DFT results

At the MEAM (force field) level, Co3Ni in R-3m shows a bulk elastic modulus of 204 GPa.
According to HSE06+D3(BJ), C6F8O4 in P-1 (at a pressure of 1.5 GPa) has a lowest zone-centre optic mode frequency (negative when imaginary) of 55.05 cm^-1.
At the DFT (PBEsol) level, MgAuSn2 in Cmcm shows a ΔH_f of -0.21 eV/atom.
In experiments on unstrained Bi2O2Se (I4/mmm), the volume is 18.49 Å³/atom (diffraction). At the LAK level, Bi2O2Se in I4/mmm (-1.5% strain applied along the [100] axis) shows a volume of 19.4 A^3/atom.
At the MACE-MPA-0 (machine-learned potential) level, Ba2HfBiO6 in P-1 (-0.8% biaxial strain parallel to (010)) shows a volume of 15.9 A^3/atom.
At the DFT (PBEsol) level, Ti2V2C3 in C2/m (-0.75% biaxial strain parallel to (001)) shows a calculated VBM–CBM gap of 0.00 eV.
According to DFT (PBEsol), CaAgTeF in P4/nmm has a volume of 20.1 A^3/atom.
According to HSEsol, HfTaNb2Ni4Si8 in I4mm (spins alternating (110) planes) has a net magnetic moment μ of 0.00 μB per atom.
According to MS-B86bl, W3CrB4 in Imm2 (+0.75% uniaxial strain along [100]) has an average DOS within approximately ±0.2 eV of the Fermi level of 0.400 states/eV per atom.
According to SevenNet-0 (machine-learned potential), ZnHfO3 in Amm2 has a volume of 17.5 A^3/atom.
According to HSE06 hybrid DFT, HfPdAu in I4mm has a stiffness matrix element C13 of 119.2 GPa, a stiffness matrix element C33 of 305.1 GPa, a stiffness matrix element C44 of 74.25 GPa and a polycrystalline Poisson's ratio ν (Hill average) of 0.322.
At the PET-OMat-S (machine-learned potential) level, MgCuSb2 in P4/nmm shows a ΔH_f of -0.04 eV/atom.